Computed values

crystal	space group	theory	DOS within ~0.2 eV of E$_{F}$ [states/eV per atom]	spin polarization near the Fermi level [%]	largest single-site spin moment (m$_{max}$) [μ_B]	experiment
LaFeO3	P4/mbm	r2SCAN+rVV10	0.249	-14.57	3.889	LaFeO3 (Pnma): ordered moment = 3.77 μB (powder, for Fe, time-of-flight neutron diffraction)